Calculated properties

Formula  Space group  System  Method  Result  observed
Sr₂YN₂  R-3m  -  r2SCAN+rVV10  net moment 0.00 μB/atom  -
CuGeSiP₃  Cm  -  r2SCAN  shear modulus 60 GPa; Young's modulus 150 GPa  -
BeZnGa2As2Te2  P2  (011) surface  r2SCAN  surface energy 0.49 J/m2  -
Hf₅Ge₂Si₃O₂₀  I4₁/amd  -  r2SCAN  calculated band gap 5.81 eV  -
La₁₂BiNb₃O₂₈  Pm  -  an optimally tuned hybrid with spin-orbit coupling  calculated band gap 4.41 eV  -
RbSr₂NF₂  P-3m1  -  a fit to the RPA's screening (on r2SCAN's bands)  inverse range of the screening 1.30 Å⁻¹  -
GaAlSb₂  I-42d  -  r2SCAN  shear modulus 34 GPa; Young's modulus 84 GPa  -
monoclinic V₂O₃  -  -  HSE06  calculated band gap 2.05 eV  band gap 0.6 eV (at an unstated temperature)
K₂₃In(CN₂)₁₂  Cm  -  B3LYP  net moment 0.00 μB/atom  -
Sc2Ti2C3  C2/m  -  r2SCAN  bulk modulus 151 GPa  -
Ba2La3Ti3NbO15  P3c1  -  HSE06  energy of formation -3.33 eV/atom  -
Li₁₀Ca₅SnSi₄S₂₀  I222  -  r2SCAN+rVV10  volume 19.5 Å³/atom  -